DFT results

According to r2SCAN+SOC, HfZr3Zn2 (space group P4mm) (on the lattice of HfZr3Au2) has a density of states within about 0.2 eV of the Fermi energy of 0.839 states/eV per atom. According to GGA-PBEsol, Rb2K2BeP2 (space group R3m) has an E_f of -0.3 eV/atom. At the LDA level, AgCd2GaTe4 (space group I-42m) (+0.5% biaxial strain parallel to (001)) shows a calculated bandgap of 0.3 eV. At the HISS level, YFeB2O6 (space group R-3) (remark: not the ground state) shows a largest on-site spin moment of 4.304 μ_B. At the r²SCAN level, V2MoCr (space group F-43m) (+3% biaxial strain parallel to (001)) shows a mass density of 7.542 g/cc, a mean distance to the closest neighbouring atom of 2.616 Å, a shortest bond length from Cr to its first coordination sphere of 2.616 Å, a maximum first-shell bond length around chromium of 2.616 Å and a strain along the (001) plane normal of -2.281 %. At the GGA-PBEsol level, Mg2Si2PSbAs2 (space group C2) (+3% biaxial strain parallel to (001)) shows a wavenumber of the lowest-lying optical phonon at the Brillouin zone centre (negative if imaginary) of 69.63 1/cm. At the GGA-PBEsol level, RuPdCuGa (space group Pmmm) shows an E_f of -0.2 eV/atom. Experiment gives CaHg (B2 (CsCl type), Pm-3m) a band gap of 0 eV (a metal, no gap). According to r²SCAN, CaHg (space group Cmcm) has a calculated bandgap of 0.0 eV. According to r2SCAN+D3(BJ), Li2TlAs (space group Fm-3m) (fixed Li2TlSb cell) (remark: doubtful: the gap is so narrow that the bands may be crossed or inverted) has a calculated smallest direct gap of 0.097 eV. At the r²SCAN level, Ga2NAs (space group R3m) (P = 3 GPa) (remark: doubtful) shows a Drude ħω_p (rms average over x, y and z) of 2.230 eV, an ωp (basal plane) of 2.499 eV and an ωp ∥ c of 1.560 eV. At the MACE-MPA-0+D3(BJ) (machine-learned potential) level, Rb2K2Sr3CaP4 (space group Fmm2) shows a wavenumber of the lowest-lying optical phonon at the Brillouin zone centre (negative if imaginary) of 42.44 1/cm. At the r²SCAN level, CoPtW2P4 (space group P-3m1) shows a resistivity ρ at 300 K of 38 μΩ cm. According to HLE17, NaTlS (space group P3m1) has a directional harmonic mean hole mass ⟨1/mh*⟩⁻¹ of 1.012 m₀. According to r²SCAN, MgNiCuZn (space group F-43m) (P = 2.5 GPa) has a length of lattice vector a of 5.879 Å, a mass density of 6.927 g/cc, a mean distance to the closest neighbouring atom of 2.546 Å, a shortest bond length from Zn to its first coordination sphere of 2.546 Å, a maximum first-shell bond length around zinc of 2.546 Å and a ΔV/V0 of -2.049 %. At the HSE level, Nb4C3N (space group Fmm2) shows a calculated bandgap of 0.0 eV. At the r2SCAN+rVV10 level, NbGa3 (space group I4/mmm) (ε = +1.6% along [001], all other strain components zero) shows a density of states within about 0.2 eV of the Fermi energy of 0.141 states/eV per atom, a strain energy per atom of 3.186 meV per atom and a uniaxial tensile stress (negative in compression) of 4.184 GPa. According to MACE-MPA-0 (machine-learned potential), ZrNi4Sn (space group F-43m) has an atomic volume of 14 A^3/atom. According to GGA-PBEsol, Ti3Ir2CoAl3 (space group P-62m) has an atomic volume of 14 A^3/atom. Measurements on CoFe0.5Al0.5 (Pm-3m) find an ordered moment of 2.68 μB (film, 10 nm, for Fe, 300 K, XMCD sum rules). According to rMS-RPBEl, Co2FeAl (space group Fm-3m) (-3% biaxial strain in the (001) plane) has a density of states within about 0.2 eV of the Fermi energy of 0.207 states/eV per atom, a Fermi velocity averaged over the Fermi surface of 7.322 10⁵ m/s, a degree of spin polarisation around EF of 97.00 % and a largest on-site spin moment of 2.779 μ_B. At the r²SCAN level, LaAlSi (space group P-6m2) shows an atomic volume of 23 A^3/atom. At the HSE level, Sc2SbAsO6 (space group R3m) (+1.6% biaxial strain parallel to (10-10)) shows a lattice constant c of 15.42 Å, a mass density of 4.238 g/cc, a mean distance to the closest neighbouring atom of 1.923 Å, a shortest bond length from Sb to its first coordination sphere of 1.988 Å, a maximum first-shell bond length around antimony of 1.988 Å and a strain along the (10-10) plane normal of -1.252 %. According to PET-OMat-S (machine-learned potential), HfZrAuZn (space group P4mm) has a GH of 27.45 GPa, a modulus of elasticity (Hill average) of 76.15 GPa, a C11 of 123.7 GPa, a C12 of 98.94 GPa, a C13 of 112.0 GPa and a C33 of 128.3 GPa. According to r²SCAN, BaMgAl3 (space group I-4m2) (fixed BaMgGa3 cell) has a ρλ along the c-axis of 28.55 10⁻¹⁶ Ω m². At the BEEF-vdW level, FeB-type TiSi (space group Pnma) (+1% biaxial strain in the (001) plane, other dimensions held) shows a density of states within about 0.2 eV of the Fermi energy of 0.321 states/eV per atom, a strain energy per atom of 2.889 meV per atom and an average in-plane normal stress (+ tensile, − compressive) of 3.427 GPa. According to r²SCAN, Ta8Al2SiGe (space group P422) has an atomic volume of 17 A^3/atom. According to GGA-PBEsol, Zn2HgSbI3 (space group Pm) has a GH of 6.67 GPa, a modulus of elasticity (Hill average) of 17.54 GPa, a polycrystalline Poisson's ratio ν (Hill average) of 0.315, an isotropic aggregate VP of 2.139 km s⁻¹ and a transverse wave speed cT in a polycrystalline solid of 1.113 km s⁻¹. According to GGA-PBEsol, TiNbGa2As2 (space group P4mm) (fixed TiNbSi2As2 cell) (remark: without LO-TO splitting) has a highest phonon wavenumber at q = 0 (without LO–TO splitting) of 310 1/cm. Experimentally, unstrained Ni3Sn (Pm-3m) has a volume of 13.03 Å³/atom (diffraction). According to r2SCAN+SOC, Cu3Au-type Ni3Sn (under uniaxial strain of +0.8% in the [001] direction) has an atomic volume of 13 A^3/atom. At the HSE level, MgSbS2Cl (space group C2/m) shows a maximum zone-centre vibrational frequency of the computational cell of 356.9 1/cm. According to PET-OMAD-S (machine-learned potential), HfSeH2 (space group Pmn2_1) (under uniaxial strain of -2% in the [100] direction) has a wavenumber of the lowest-lying optical phonon at the Brillouin zone centre (negative if imaginary) of 99.31 1/cm. At the GGA-PBEsol level, Pb2CdS3 (space group Immm) (+3% biaxial strain parallel to (001)) shows a strain energy per atom of 14.44 meV per atom and an average in-plane normal stress (+ tensile, − compressive) of 3.152 GPa. According to PET-OMat-S (machine-learned potential), Ti2NbIn (space group P4/mmm) has a wavenumber of the lowest-lying optical phonon at the Brillouin zone centre (negative if imaginary) of 124.0 1/cm.